DFT results

* TlAu3S2 (thallium gold sulfide) (space group #46): DFT-HSE06 computed Eg^dir 1.57 eV
* calcium metaniobate (CaNb2O6) (space group #147): DFT-HSE06 computed Eg^dir 5.39 eV, computed Eg (with SOC) 5.39 eV
* ordered RuTe1.5Se0.5 (space group #4): DFT-HSE06 computed Eg^dir 1.21 eV, volumetric mass density 8.86 g/cm³, ΔE vs. competing phases 32 meV/atom
* In3AsP2 (space group Imm2): r²SCANh computed Eg^dir 1.16 eV, volumetric mass density 5.04 g/cm³, ΔE vs. competing phases 3 meV/atom
* Sn3Ag3Ge2P6 (space group #217): DFT-HSE06 computed Eg^dir 1.42 eV
* ZnGa3SnN5 (zinc gallium tin nitride) (space group #4): DFT-HSE06 computed Eg^dir 2.23 eV
* KNaSb2Se4 (space group P1): DFT-HSE06 computed Eg^dir 1.71 eV, computed Eg (with SOC) 1.61 eV
* PtC2O2Cl2 (space group #28): DFT-HSE06 computed Eg^dir 3.51 eV
* Cs2PbGe (cesium lead germanide) (space group #5): r²SCAN+rVV10 computed Eg^dir 1.33 eV
* CaHfN2 (space group R-3m): DFT-HSE06 computed Eg^dir 2.31 eV
* ZnSn2Br6 (zinc tin bromide) (space group #8): DFT-r2SCAN computed Eg^dir 2.84 eV
* titanium dichloride (TiCl2) (space group #194): DFT-HSE06 computed Eg^dir 1.57 eV
* RbSbS2 (space group #15): DFT-HSE06 computed Eg^dir 2.47 eV
* LiBrO3 (space group Pnma): DFT-HSE06 computed Eg^dir 6.07 eV, computed Eg (with SOC) 5.77 eV
* TiSn2O6 (space group P42/mnm): DFT-r2SCAN computed Eg^dir 2.21 eV
* Si3O6S (space group #8): DFT-HSE06 computed Eg^dir 1.79 eV
* Cd3HgGeTe6 (space group #4): DFT-HSE06 computed Eg^dir 1.33 eV, computed Eg (with SOC) 1.05 eV, volumetric mass density 5.89 g/cm³, ΔE vs. competing phases 21 meV/atom
* Li3UF6 (lithium uranium fluoride) (space group #11): r²SCAN+U computed Eg^dir 2.47 eV
* CsInTe2 (cesium indium telluride) (space group #140): DFT-HSE06 computed Eg^dir 2.42 eV, computed Eg (with SOC) 1.62 eV; vs experimental value: band gap = 2.16 eV
* RuSn3In3Si2AsO8 (space group #160): r²SCANh computed Eg^dir 2.54 eV, computed Eg (with SOC) 2.52 eV, volumetric mass density 6.38 g/cm³, ΔE vs. competing phases 232 meV/atom
* GaZn2SbO6 (space group #146): DFT-HSE06 computed Eg^dir 3.48 eV, volumetric mass density 6.66 g/cm³, ΔE vs. competing phases 51 meV/atom
* cadmium cyanamide (CdCN2) (space group #194): DFT-HSE06 computed Eg^dir 3.47 eV, computed Eg (with SOC) 3.45 eV
* CdHfN2 (cadmium hafnium nitride) (space group #166): DFT-HSE06 computed Eg^dir 3.27 eV
* lithium niobate (LiNbO3) (space group #146): DFT-HSE06 computed Eg^dir 4.84 eV, computed Eg (with SOC) 4.70 eV, volumetric mass density 4.55 g/cm³, ΔE vs. competing phases 39 meV/atom; vs experimental value: LiNbO3 (R3c): smallest direct gap = 3.9 eV (single crystal, 298 K, direct transition), band gap = 4.0 eV (approximate value); LiNbO3 (ilmenite, R3c): density = 4.628 g/cm³ (single crystal)
* CuInTe2 (space group I-42d): HSE06+D3 computed Eg^dir 1.21 eV, computed Eg (with SOC) 0.96 eV, volumetric mass density 6.21 g/cm³, ΔE vs. competing phases -36 meV/atom; vs experimental value: band gap = 1.06 eV, band gap = 0.95 eV, density = 6 g/cm³ (chalcopyrite)
* La2Ti4O11 (lanthanum titanium oxide) (space group #167): DFT-HSE06 computed Eg^dir 3.77 eV, computed Eg (with SOC) 3.71 eV
* PbSn3Se4 (lead tin selenide) (space group #6): DFT-HSE06 computed Eg^dir 1.33 eV
* Pb2HfTiO6 (lead hafnium titanium oxide) (space group #7): DFT-HSE06 computed Eg^dir 3.84 eV, computed Eg (with SOC) 3.59 eV
* GdB3O6 (space group C2/c): DFT-HSE06 computed Eg^dir 7.53 eV
* K3SbTe3 (space group #198): DFT-HSE06 computed Eg^dir 2.40 eV
* KAl2GeAs (space group P2/m): DFT-HSE06 computed Eg^dir 0.90 eV
* HgGa2SiAs4 (space group I-42m): DFT-HSE06 computed Eg^dir 1.00 eV, computed Eg (with SOC) 0.90 eV